Formula  Space group  Case  Functional  Result  observed
GeIr3  Pm-3m  in the unit cell of Ni3Ge  DFT (PBEsol)  bulk modulus B 955 GPa  -
Ca2ClFeO3  P4/nmm  -1% biaxial strain parallel to (001)  DFT (PBEsol)  V/N 14 Å³ per atom  unstrained Ca2ClFeO3 (P4/nmm): volume 14.44 Å³/atom (diffraction)